Computed values

formula	symmetry	system	theory	result	measured
Y2Pt4Ge3Si	P-4m2, tetragonal	neutral germanium self-interstitial (Ge_i), 30-site supercell	DFT-HSE06	density of electronic states g(E) within roughly 0.4 eV on either side of the Fermi level 0.282 states/eV per atom	-
Ta3WCu4Al4	Cm	-	HISS	density of electronic states g(E) within roughly 0.4 eV on either side of the Fermi level 0.264 states/eV per atom	-
NbSiC2	Pmn21, orthorhombic	neutral niobium vacancy (V_Nb), 32-site supercell	vdW-DF-C09	density of electronic states g(E) within roughly 0.4 eV on either side of the Fermi level 0.293 states/eV per atom	-
tistarite (Ti2O3)	-	aluminum dopant on a titanium site (Al_Ti), 1 out of 16	GFN1-xTB (tight binding)	density of electronic states g(E) within roughly 0.4 eV on either side of the Fermi level 1.432 states/eV per atom	-
La3Y2Sn3	P63/mcm, hexagonal	-	HISS	density of electronic states g(E) within roughly 0.4 eV on either side of the Fermi level 0.640 states/eV per atom	-
Cs2KNiF6	Fm-3m	Ba substituting for Cs, 1 in 8	r2SCAN+rVV10	density of electronic states g(E) within roughly 0.4 eV on either side of the Fermi level 0.446 states/eV per atom; spin polarisation in the vicinity of the Fermi level -53.55 %; total magnetic moment per cell 10.99 μ_B; largest local magnetic moment (spin contribution) 2.111 μ_B	-
NbWS4	R3m, rhombohedral	selenium dopant on a sulfur site (Se_S) (site 3 of 8), 1 out of 24	HISS	density of electronic states g(E) within roughly 0.4 eV on either side of the Fermi level 0.303 states/eV per atom	-
HfCo6As4	P-6m2	-	MVS	density of electronic states g(E) within roughly 0.4 eV on either side of the Fermi level 0.718 states/eV per atom	-
paramelaconite (Cu4O3)	-	-	PBEsol+D3(BJ)	density of electronic states g(E) within roughly 0.4 eV on either side of the Fermi level 0.474 states/eV per atom; spin polarisation in the vicinity of the Fermi level 2.53 %; largest local magnetic moment (spin contribution) 0.176 μ_B	ordered moment = 0.46 μB (single crystal, for Cu, single-crystal neutron diffraction)
MgCuSi	P31m	-	AM05	density of electronic states g(E) within roughly 0.4 eV on either side of the Fermi level 0.380 states/eV per atom	-
SrPbCuO2F2	Cmcm, orthorhombic	-	v2-sregTM	density of electronic states g(E) within roughly 0.4 eV on either side of the Fermi level 0.194 states/eV per atom	-
PuRu2	Fd-3m	neutral Pu vacancy, 24-atom cell	DFT (LDA)	density of electronic states g(E) within roughly 0.4 eV on either side of the Fermi level 2.182 states/eV per atom; spin polarisation in the vicinity of the Fermi level 56.23 %; total magnetic moment per cell 26.7 μ_B; largest local magnetic moment (spin contribution) 4.412 μ_B	-
Mn2AlB2	P4/mbm, tetragonal	rhenium dopant on a manganese site (Re_Mn), 1 out of 12	DFT-r2SCAN	density of electronic states g(E) within roughly 0.4 eV on either side of the Fermi level 0.360 states/eV per atom; spin polarisation in the vicinity of the Fermi level 53.87 %; total magnetic moment per cell 5.905 μ_B; largest local magnetic moment (spin contribution) 1.120 μ_B	-
Zr2InS4	P2/m, monoclinic	neutral zirconium vacancy (V_Zr) (site 1 of 2), 28-site supercell	DFT-r2SCAN	density of electronic states g(E) within roughly 0.4 eV on either side of the Fermi level 0.029 states/eV per atom	-
La2NiAgZn	P21/m	Li substituting for Ag, 12.5% Li	vdW-DF2	density of electronic states g(E) within roughly 0.4 eV on either side of the Fermi level 0.831 states/eV per atom	-
CrCo2Zn2	I4/mmm, tetragonal	-	DFT (LDA)	density of electronic states g(E) within roughly 0.4 eV on either side of the Fermi level 0.756 states/eV per atom	-
Zr2FeAl3	R-3m	neutral Fe vacancy, 24-atom cell	HSEsol	density of electronic states g(E) within roughly 0.4 eV on either side of the Fermi level 0.477 states/eV per atom; spin polarisation in the vicinity of the Fermi level 16.93 %; total magnetic moment per cell 6.64 μ_B; largest local magnetic moment (spin contribution) 3.079 μ_B	-
Hf3ZrS7Te	P3m1, trigonal	bismuth dopant on a zirconium site (Bi_Zr), 1 out of 4	HSE06+D3(BJ)	density of electronic states g(E) within roughly 0.4 eV on either side of the Fermi level 0.084 states/eV per atom	-
G-phase MnAl12	-	-	DFT (LDA)	density of electronic states g(E) within roughly 0.4 eV on either side of the Fermi level 0.314 states/eV per atom	-
LaMnRuC2	I-4m2, tetragonal	-	DFT-PBEsol	density of electronic states g(E) within roughly 0.4 eV on either side of the Fermi level 0.684 states/eV per atom; spin polarisation in the vicinity of the Fermi level -24.76 %; largest local magnetic moment (spin contribution) 1.145 μ_B	-
HfRhPtZn	I-4m2, tetragonal	neutral platinum vacancy (V_Pt), 32-site supercell	DFT-PBEsol	density of electronic states g(E) within roughly 0.4 eV on either side of the Fermi level 0.354 states/eV per atom	-
Nb4InC2O	P-6m2, hexagonal	neutral indium vacancy (V_In), 32-site supercell	WC	density of electronic states g(E) within roughly 0.4 eV on either side of the Fermi level 0.419 states/eV per atom	-
MgZnGa	P-6m2, hexagonal	indium dopant on a zinc site (In_Zn), 1 out of 12	DFT-PBEsol	density of electronic states g(E) within roughly 0.4 eV on either side of the Fermi level 0.282 states/eV per atom	-
TiRh3	Pm-3m, cubic	molybdenum dopant on a titanium site (Mo_Ti), 1 out of 8	r2SCAN+SOC	density of electronic states g(E) within roughly 0.4 eV on either side of the Fermi level 0.762 states/eV per atom	-